Formula  Space group  System  observed  Theory  Remark  Result
TiBr$_2$ (titanium dibromide)  C2/m  free-standing 2D crystal, 2 layers  -  HSE06+D3  -  cleavage energy E$_{cl}$ 0.2 J/m2
BaFeLaO$_4$  I4mm  (100) surface, 7.5 Å film  -  r2SCAN meta-GGA  -  electron affinity 2.8 eV
Al$_5$Ir  I4/mcm  -  -  r²SCAN+SOC  -  electronic DOS in a window of about ±0.4 eV centered on the Fermi energy 0.274 states/eV per atom
MgSi$_2$SrZn$_2$  P$\bar{3}$m1  (11$\bar{2}$0) surface, 6.3 Å film  -  WC  doubtful: it includes the strain energy of another functional's geometry  surface formation energy 1.0 J/m2
LiSrP  P-6m2  Lu substituting for Sr, 1 in 8  -  r2SCAN meta-GGA  -  total magnetic moment per cell 0.999 μ_B; highest spin moment of any atom 0.067 μ_B
BaTiF$_6$ (barium hexafluorotitanate)  R$\bar{3}$m  (11$\bar{2}$0) surface, 14.8 Å film  -  r2SCAN meta-GGA  -  electron affinity 4.5 eV
Ga3Al3N5P  Pm  neutral Ga vacancy (site 2 of 3), 24-atom cell, from the pure elements  -  HSE06 hybrid DFT  doubtful: it includes the strain energy of another functional's geometry  formation energy E$_f$ 2.5 eV
ScSe$_7$Y$_4$  Cm  neutral Sc on the Y site (site 3 of 4), 36-atom cell  -  GGA-PBEsol  -  electronic DOS in a window of about ±0.4 eV centered on the Fermi energy 0.258 states/eV per atom
AuC$_2$K  P4/mmm  -  -  r²SCAN+SOC  -  computed largest spacing between adjacent energy levels near the Fermi level 1.783 eV; computed E$_{gap}$ (HOMO-LUMO) 1.783 eV
SnTi$_2$Zn  I4/mmm  Zr substitutional on Ti, 1 in 18  -  r2SCAN meta-GGA  -  substitution energy E$_{sub}$ -0.1 eV
PRh$_3$Y  I4mm  -  -  GGA-PBEsol  -  electronic DOS in a window of about ±0.2 eV centered on the Fermi energy 0.546 states/eV per atom; Voigt–Reuss–Hill shear modulus 59.34 GPa; VRH Young's modulus 161.1 GPa; c$_{11}$ 241.2 GPa; c$_{12}$ 144.6 GPa; c$_{13}$ 163.8 GPa
AgCuHgSiSe4  I-4  Bi substituting for Hg, 1 in 4  -  DFT-LDA  doubtful: it includes the strain energy of another functional's geometry  substitution energy E$_{sub}$ 0.9 eV
rhombohedral β-CCuNS  -  Se substitutional on Cu, 1 in 16  undoped CCuNS (beta, hexagonal (rhombohedral), R3m): band gap 3.6 eV (powder, UV-visible absorption)  HSE06 hybrid DFT  -  computed largest spacing between adjacent energy levels near the Fermi level 3.456 eV; computed E$_{gap}$ (HOMO-LUMO) 0.000 eV; total magnetic moment per cell 1 μ_B; highest spin moment of any atom 0.165 μ_B
Br$_4$Cl$_2$TeTl$_2$  C2/m  (001) surface, 12.1 Å film  -  mTASK  -  computed direct band gap 3.248 eV
Sc$_5$Si$_3$  P6$_3$/mcm  Sb substitutional on Sc (15-fold site), 1 in 20  -  PET-OMAD-S (machine-learned potential)  -  substitution energy E$_{sub}$ 1.3 eV
Rb2Ag2SeTe  P-6m2  Pt substituting for Ag (next to 3 Te), 1 in 8  -  HSE06 hybrid DFT  -  computed E$_{gap}$ (HOMO-LUMO) 0.000 eV
AgMnS$_4$Ti  Imma  -  -  GGA-PBEsol  -  electronic DOS in a window of about ±0.4 eV centered on the Fermi energy 0.498 states/eV per atom; highest spin moment of any atom 3.010 μ_B
Co$_3$Ta  I4/mmm  (100) surface, 3.6 Å film  -  HSE06 hybrid DFT  -  electronic DOS in a window of about ±0.2 eV centered on the Fermi energy 0.233 states/eV per atom; near-E$_F$ spin polarization 35.75 %; highest spin moment of any atom 1.946 μ_B
MoN$_3$W$_2$  P$\bar{6}$m2  (11$\bar{2}$0) surface, 8.5 Å film  -  GGA-PBEsol  -  surface formation energy 2.1 J/m2
AsLaORh  P4/nmm  (100) surface, 8.2 Å film  -  DFT-LDA  -  work function Φ 3.9 eV
Mg2Pb3S3Se2  R3m  (11-20) surface, 4.0 Å film  -  HSE06 hybrid DFT  -  valence band maximum below the vacuum level 5.8 eV
alpha-magnesium sesquicarbide  -  Ni substitutional on Mg, 12.5% Ni  -  r2SCAN meta-GGA  -  length of lattice vector a 5.198 Å; b lattice parameter 6.427 Å; c-axis length 3.653 Å; average of the 5 shortest interatomic distances from the doping site 2.181 Å; volume change per atom -2.181 %
CsK2Br3  P-3m1  -  -  GGA-PBEsol  -  hole effective mass (harmonic mean over directions) 1.381 m0
AlN$_6$Sc$_3$Y$_2$  C2  Hf substitutional on Sc (site 2 of 3), 1 in 9  -  r2SCAN meta-GGA  -  computed largest spacing between adjacent energy levels near the Fermi level 0.744 eV; computed E$_{gap}$ (HOMO-LUMO) 0.000 eV
Ba$_6$N$_2$P  P$\bar{1}$  neutral O in an interstitial position, 36-atom cell  -  HSE06 hybrid DFT  -  electronic DOS in a window of about ±0.4 eV centered on the Fermi energy 0.318 states/eV per atom
CrMo$_2$W  P4mm  Ta substitutional on W, 1 in 8  -  SCAN+rVV10  doubtful: it includes the strain energy of another functional's geometry  substitution energy E$_{sub}$ -0.5 eV
S$_3$Se$_3$Sn$_2$Ta  P3m1  neutral Se on the Sn site (site 2 of 2), 36-atom cell, from the pure elements  -  r²SCAN+D3(BJ)  -  formation energy E$_f$ 2.1 eV
ClFeO$_4$W  P4/nmm  free-standing 2D crystal, 1 layer  -  rVV10  not the ground state  valence band maximum below the vacuum level 7.7 eV
Cu$_2$Mg  P6$_3$/mmc  -  Cu2Mg (Fd-3m): band gap 0 eV (a metal, no gap)  HSE06 hybrid DFT  -  computed energy band gap 0.0 eV
Ga$_2$Nb$_3$Ti  Cmmm  -  -  GGA-PBEsol  -  lowest ω$_{opt}$(Γ) (< 0 if imaginary) 126.1 cm^-1
Sc3RhGa2  P4/mmm  (110) surface, 9.3 Å film  -  PET-OMAD-S (machine-learned potential)  -  surface formation energy 1.4 J/m2
CoNi2Zn  R-3m  (11-20) surface, 3.8 Å film  -  r2SCAN meta-GGA  -  surface formation energy 2.1 J/m2